cubic TaNi$_2$ [Fd$\bar{3}$m] by DFT-r2SCAN → largest atomic moment 0.41 μB, magnetisation 0.34 T, size of the spin polarisation at Fermi level 41 %, lead of parallel spins over the best other order 23 meV per magnetic atom
I5NbTi [P-1, no. 2] by r²SCAN+D4 → largest atomic moment 0.71 μB, magnetisation 0.00 T, lead of parallel spins over the best other order -18.8 meV per magnetic atom
orthorhombic UVN$_2$ [Pnma] by DFT-PBE → largest atomic moment 0.82 μB, magnetisation 0.24 T, size of the spin polarisation at Fermi level 52 %, lead of parallel spins over the best other order 4 meV per magnetic atom
orthorhombic NiMnTiO$_4$ [Imma] by DFT-r2SCAN → largest atomic moment 3.87 μB, magnetisation 0.46 T, lead of parallel spins over the best other order -59 meV per magnetic atom
CaFe5As3 [P21/m] by DFT-r2SCAN → largest atomic moment 3.06 μB, magnetisation 0.75 T, size of the spin polarisation at Fermi level 2 %, lead of parallel spins over the best other order -35 meV per magnetic atom
tetragonal strontium cobaltite [P4/mbm] by DFT-r2SCAN → largest atomic moment 2.23 μB, magnetisation 0.64 T, size of the spin polarisation at Fermi level 11 %, lead of parallel spins over the best other order 16 meV per magnetic atom; vs observed: SrCoO3 (cubic perovskite, Pm-3m): ordered moment = 2.5 μB (single crystal, for Co, high-pressure synthesis), saturation moment per atom = 0.5 μB
rhombohedral Al$_3$CrO$_6$ [R3] by r²SCANh → largest atomic moment 2.42 μB, magnetisation 0.00 T, lead of parallel spins over the best other order -2 meV per magnetic atom
hexagonal NiIr [P6$_3$/mmc] by DFT-r2SCAN → largest atomic moment 0.92 μB, magnetisation 0.66 T, size of the spin polarisation at Fermi level 27 %, lead of parallel spins over the best other order 35.6 meV per magnetic atom